First-principles data

Q: What does PET-OMat-S (machine-learned potential) give for In4CuAu in I422?
A: The volume is 22 Å³ per atom.

Q: What does SevenNet-l3i5 (machine-learned potential) give for SnSi5C6 in P3m1?
A: The volume is 11 Å³ per atom.

Q: What does MACE-MPA-0 (machine-learned potential) give for NiO in R-3m (-1.2% biaxial strain parallel to (11-20))?
A: The volume is 9 Å³ per atom.
Experimentally, unstrained NiO (Fm-3m) has a volume of 9.11 Å³/atom (diffraction).

Q: What does r²SCAN give for HgMgAg2As2S6 in P1 (uniaxially strained by +1.5% along [100])?
A: The volume is 22 Å³ per atom.